Simulation summary

Q: What does HSE06@PBE give for wurtzite MgTe [P63mc] (-1.5% biaxial strain in the (0001) plane)?
A: The computed smallest direct gap is 3.146 eV.
In experiments on unstrained MgTe (β, wurtzite, P63mc), the band gap is 3.49 eV (direct).

Task: estimate the PET-OMat-S (machine-learned potential) result for Re2MoO9 [P4/mmm] (+3% biaxial strain in the (110) plane).
Answer: energy relative to the unstrained cell 29.45 meV/atom and mean in-plane stress, positive in tension 10.91 GPa

Task: estimate the PET-MAD-S 1.6 (machine-learned potential) result for MgZnTe2 [R-3m].
Answer: volume 25 Å³/atom

Q: What does DFT-PBEsol give for B1 hafnium(III) nitride?
A: The elastic constant C44 is 122.4 GPa, the Poisson's ratio (Hill average) is 0.259, the longitudinal speed of sound in a polycrystal is 6.058 km/s, the transverse speed of sound in a polycrystal is 3.456 km/s and the elastic Debye temperature is 508.6 K.
Experimentally, it has a C44 of 150 GPa (rock salt), a Poisson's ratio of 0.25 (cubic) and a Debye temperature of 421 K (B1, calorimetric, computed per mole of metal atoms only, low-temperature specific heat).

Task: estimate the DFT-PBEsol result for monoclinic palladium nickel silicide PdNi3Si4 [Pm, no. 6] (cell parameters taken from PdNi3Ge4).
Answer: computed band gap 0.0 eV

Task: estimate the PBE+D3 result for orthorhombic cadmium tin oxide CdSn3O4 [Pmm2, no. 25].
Answer: computed band gap 0.0 eV

Task: estimate the CHGNet 0.3.0 (machine-learned potential) result for Fe3Ni2 [C2/m] (-1.2% biaxial strain in the (100) plane).
Answer: volume 11 Å³/atom

Task: estimate the PBE+D3(BJ) result for ZnSnO2 [P4mm] (remark: doubtful).
Answer: hole mass (harmonic mean over directions) 1.017 m_e

Task: estimate the optB88-vdW result for an atomically thin sheet of SnSeTe (remark: without LO-TO splitting).
Answer: top optical phonon 213 cm-1

Task: estimate the PBE+D3(BJ) result for trigonal PbGeCS [P3m1, no. 156] ((0001)-plane biaxial strain: -0.5%) (remark: doubtful).
Answer: density of states within about 0.2 eV of the Fermi level 0.089 states/eV per atom

Q: What does DFT-PBE give for tetragonal Na2Ti2Sb2O [I4/mmm, no. 139]?
A: The volume is 21 Å³/atom.
As measured, it has a volume of 20.40 Å³/atom (diffraction).

Task: estimate the PBE+U result for rhombohedral sodium iron fluoride Na5FeF8 [R-3m, no. 166].
Answer: energy of formation -2.9 eV/atom

Task: estimate the DFT-PBEsol result for cubic Cu3SbTe4 [Pm-3m, no. 221].
Answer: volume 23 Å³/atom

Task: estimate the DFT (LDA) result for trigonal PbSi7C8 [P3m1, no. 156] (uniaxially strained by +1.5% along [0001], zero transverse strain).
Answer: energy relative to the unstrained cell 3.766 meV/atom and uniaxial stress, positive in tension 7.408 GPa

Q: What does SevenNet-l3i5 (machine-learned potential) give for CdPb2Te3 [P-3m1]?
A: The energy of formation is -0.4 eV/atom.

Task: estimate the PBE+U result for rhombohedral copper iron fluoride Cu5FeF8 [R-3m, no. 166].
Answer: energy of formation -1.6 eV/atom

Q: What does DFT (LDA) give for monoclinic TaSbO5 [Pm, no. 6] ((100)-plane biaxial strain: +0.8%)?
A: The computed smallest direct gap is 2.015 eV.

Task: estimate the DFT-PBEsol result for tetragonal yttrium palladium silicide YPd2Si2 [I4/mmm, no. 139].
Answer: energy of formation -1.0 eV/atom

Q: What does DFT (LDA) give for an atomically thin sheet of zirconium(II) bromide (remark: doubtful)?
A: The mean electron mass is 0.52 m_e.

Task: estimate the RPBE result for trigonal Ge2SiC [P3m1, no. 156] ((0001)-plane biaxial strain: -1.5%) (remark: doubtful).
Answer: density of states within about 0.2 eV of the Fermi level 0.150 states/eV per atom

Task: estimate the DFT-PBEsol result for trigonal magnesium cadmium zinc oxide MgCdZn2O4 [P3m1, no. 156] (remark: without LO-TO splitting).
Answer: top optical phonon 584 cm-1

Q: What does HSE06@PBE give for LaSO [Cmce]?
A: The computed band gap is 2.6 eV.
Measurements on it find a band gap of 2.56 eV (powder, diffuse reflectance).

Q: What does PET-OMat-S (machine-learned potential) give for rhombohedral intermetallic Ni3Fe [R-3m, no. 166] ((11-20)-plane biaxial strain: +0.5%)?
A: The volume is 11 Å³/atom.
Experiment gives unstrained Ni3Fe (Pm-3m) a volume of 11.14 Å³/atom (diffraction).

Task: estimate the DFT-PBEsol result for hexagonal bismuth tantalum sulfide BiTaS4 [P-6m2, no. 187] (remark: doubtful: it includes the strain energy of another functional's geometry).
Answer: energy of formation -0.4 eV/atom